Computed values

LDA predicts that Ca3Tl4Al2 (C2/m) has an energy of formation of -0.37 eV/atom.
HSE06 gives NiCu5Al4 (#8) a density of states within about 0.4 eV of the Fermi level of 0.253 states/eV per atom.
M06-SX gives Ni3C (R-3c) a density of states within about 0.4 eV of the Fermi level of 0.295 states/eV per atom.
HSE06+D3(BJ) gives a free-standing 2D crystal of VSnPtSe6 (#8) (1 layer thick) a largest spin moment on one atom of 1.322 μB.
N12 gives TaRuAu (I4mm) a volume of 16.2 Å³/atom.
MGGAC gives a (10-10) film of PrCd2 (about 9 Å thick, with Pb for the outermost Cd) a theoretical band gap of 0.00 eV.
optB88-vdW predicts that the BaLa2Pt(11-20) surface (#166) (6.3 Å slab) has a theoretical band gap of 0.00 eV.
HSEsol predicts that the S_N defect (site 1 of 2) in In3N2As (#156) (on 1 of 8 sublattice sites) has a density of states within about 0.4 eV of the Fermi level of 0.106 states/eV per atom.
HSE06 gives RbNbS3 (#36) a theoretical band gap of 0.17 eV.
HISS predicts that a slab model of the (0001) surface of Ag4Cu (approximately 11 Å thick, {111} in cubic notation, with gold replacing the outermost silver) has a density of states within about 0.2 eV of the Fermi level of 0.232 states/eV per atom.
HSE06+D3(BJ) gives N5S5Cl (#15) a theoretical widest gap near the Fermi level of 2.141 eV and a theoretical gap between filled and empty levels of 2.141 eV.
WC gives the orthorhombic beryllium silicon nitride(100) surface (#33) (5.0 Å slab) an electron affinity of 2.50 eV.
r2SCAN+D3(BJ)-ATM predicts that the neutral V_Cd defect (site 1 of 7) in Cd7S2Te5 (#160) (42-atom simulation cell) (remark: doubtful) has a net spin moment of the cell of 0.263 μB and a largest spin moment on one atom of 0.086 μB.
In experiments on P3N5 (amorphous), the optical gap is 5.1 eV (film, approximate value). HSE06 gives the As_P defect (site 2 of 2) in alpha-triphosphorus pentanitride (#15) (with 8.33% arsenic) a theoretical widest gap near the Fermi level of 4.938 eV and a theoretical gap between filled and empty levels of 4.938 eV.
Measurements on Rb2LiDyBr6 (I4/mmm) find a volume of 32.70 Å³/atom (diffraction). PET-OMat-S (machine-learned potential) gives Rb2LiDyBr6 (P4/mmm) a volume of 34.8 Å³/atom.
optB88-vdW gives the Bi_Sn defect (site 2 of 2) in Zr2Sn3S10 (#164) (on 1 of 9 sublattice sites) (remark: doubtful) a net spin moment of the cell of 0.000 μB and a largest spin moment on one atom of 0.000 μB.
HSE06 gives the Mn4GaAl5(100) surface (#12) (11.8 Å slab) a density of states within about 0.2 eV of the Fermi level of 0.381 states/eV per atom, a spin polarisation near the Fermi level of -34.74 % and a largest spin moment on one atom of 4.300 μB.
r2SCAN gives the As_P defect in BSi2P (#122) (on 1 of 16 sublattice sites) a lattice constant a of 4.974 Å, a lattice constant c of 9.872 Å, a mean distance from the doped site to its 4 nearest neighbours of 2.357 Å and a change in volume per atom of 0.411 %.
v2-sregTM predicts that the (001) surface of ZrIr2Si (Cmcm) (13.8 Å film) has a work function of 4.51 eV.
MACE-MPA-0 (machine-learned potential) predicts that Fe substituting for Ru in Ta3Ru (Pm-3n) (1 in 8) has a substitution energy of 0.83 eV.
r2SCAN+rVV10 predicts that Si substituting for C in HfTaCN (P3m1) (1 in 9) has a substitution energy of 4.63 eV.
HSE06 predicts that the neutral Cu_i defect in Mg2VIn3S8 (#166) (28-atom simulation cell) has a density of states within about 0.4 eV of the Fermi level of 0.026 states/eV per atom, a spin polarisation near the Fermi level of 99.87 %, a net spin moment of the cell of 5 μB and a largest spin moment on one atom of 2.517 μB.
PBEsol gives the La2Pd2Cu(100) surface (#71) (9.1 Å slab) a density of states within about 0.2 eV of the Fermi level of 0.881 states/eV per atom.
r2SCAN gives the Hg_In defect in Ca2PdIn (#123) (on 1 of 8 sublattice sites) (remark: doubtful: the k-mesh, or the interpolation on it, may be too coarse) a lattice constant a of 3.575 Å, a lattice constant c of 7.732 Å and a mean distance from the doped site to its 14 nearest neighbours of 3.463 Å.
r2SCAN predicts that the (110) surface of SnHg3Se4 (Pmn21) (11.4 Å film) has a surface energy of 0.06 J/m2.
r2SCAN+rVV10 predicts that Ba6Ni5O15 (R32) (remark: doubtful: it includes the strain energy of another functional's geometry) has an energy of formation of -2.10 eV/atom.
HSE06 predicts that a slab model of the (110) surface of K2CuO2 (about 11 Å thick, orientation given in the ordered crystal's axes, with nickel in place of the outermost copper) (remark: doubtful) has an electron affinity of 2.95 eV.
PET-OMat-S (machine-learned potential) gives Ir5Co4 (#139) (remark: not the ground state) a volume of 13.0 Å³/atom.
r2SCAN gives the S_N defect (next to 3 Mo and 3 Ru) in TiMo2RuN4 (#164) (on 1 of 16 sublattice sites) a lattice constant a of 2.894 Å, a lattice constant c of 11.23 Å, a mean distance from the doped site to its 6 nearest neighbours of 2.287 Å and a change in volume per atom of 3.263 %.
PET-MAD-S 1.6 (machine-learned potential) predicts that Y3AsS2 (#164) has a volume of 22.3 Å³/atom.
r2SCAN+rVV10 predicts that Ga substituting for Si in Cu2MnSiSe4 (Pmn21) (1 in 4) has a net spin moment of the cell of 19 μB and a largest spin moment on one atom of 4.361 μB.
LDA gives the HfCo2B2(100) surface (#139) (5.1 Å slab) a work function of 4.85 eV.